Task: estimate the DFT-PBEsol result for the (11$\bar{2}$0) facet of w-aluminum nitride (7.8 Å film).
Answer: mean NN distance 1.841 angstrom, slab thickness d between the centres of the outermost atoms 6.219 angstrom and minimum nearest-neighbour distance 1.792 angstrom

Q: What does optB86b-vdW give for Ru$_2$Co$_4$PtGe$_2$Si$_2$ in P3m1, No. 156 (remark: doubtful: it includes the strain energy of another functional's geometry)?
A: The excess enthalpy over a mechanical mixture of P3m1 Ru$_2$Co$_5$Ge$_2$Si$_2$ and P3m1 Ru$_2$Pt$_5$Ge$_2$Si$_2$ is -32.64 meV atom⁻¹.

Q: What does HSEsol give for the (010) surface of Ge5SSe2Te2 in Cm (6.0 Å film) (remark: doubtful: the cell's symmetry or starting geometry may have kept it from a lower structure)?
A: The calculated bandgap energy is 0.93 eV.

Task: estimate the PW91 result for Ti_Al (site 1 of 2) in InGaAl2Se6 in P1, triclinic (25% Ti substitution).
Answer: calculated maximum gap around the Fermi energy 0.944 eV

Task: estimate the r2SCAN+D3(BJ)-ATM result for the (11$\bar{2}$0) facet of InGaS$_3$ in R3c, No. 161 (6.4 Å film).
Answer: valence band maximum below the vacuum level 6.50 eV

Task: estimate the DFT-PBEsol result for neutral Sb on the P site ($\mathrm{Sb_{P}}$) in Al$_4$PSbAs$_2$ in I$\bar{4}$, No. 82 (32-atom cell, from the pure elements).
Answer: defect formation enthalpy ΔH$_f$ 1.07 eV

Q: What does HSE06+D3(BJ) give for Ga$_2$Al$_3$P$_2$As$_3$ in Imm2, No. 44?
A: The calculated bandgap energy is 2.01 eV.

Task: estimate the DFT-PBE result for CuPt-ordered GaP$_{0.5}$As$_{0.5}$ (remark: doubtful: it includes the strain energy of another functional's geometry).
Answer: ΔE$_f$ -0.37 eV atom⁻¹

Task: estimate the DFT (LDA) result for the (100) facet of InGaAlAs$_3$ in Imm2, No. 44 (4.1 Å film) (remark: doubtful: it includes the strain energy of another functional's geometry).
Answer: surface formation energy 0.68 J/m^2

Q: What does PET-MAD-S 1.6 (machine-learned potential) give for scheelite-type lutetium orthovanadate in I4$_1$/a, No. 88?
A: The atomic volume is 11.3 A^3/atom.
Experiment gives LuVO4 (I41/amd) a volume of 12.80 Å³/atom (298 K, diffraction).

Q: What does DFT-r2SCAN give for As substituting for P in ZrRuP in Pnma (25% As)?
A: The density of states N(E) averaged over approximately E$_F$ ± 0.4 eV is 0.524 states/eV per atom.

Q: What does PBEsol+D3(BJ) give for an isolated sheet of beryllium chloride (BeCl$_2$) in P$\bar{3}$m1, No. 164 (1 layer)?
A: The energy of cleavage is 0.30 J/m^2.

Q: What does r2SCAN+D4 give for an isolated sheet of monoclinic indium monoselenide (3 layers)?
A: The valence band maximum below the vacuum level is 5.65 eV.

Q: What does HSE06@PBE give for MgZnCd$_4$O$_6$ in P3m1, No. 156?
A: The calculated bandgap energy is 1.41 eV.

Task: estimate the DFT-PBE result for the (11$\bar{2}$0) facet of A7 antimony (17.5 Å film).
Answer: density of states N(E) averaged over approximately E$_F$ ± 0.2 eV 0.339 states/eV per atom

Task: estimate the DFT-PBE result for the (100) facet of GeC$_3$ in Imm2, No. 44 (4.2 Å film).
Answer: vacuum work function 4.88 eV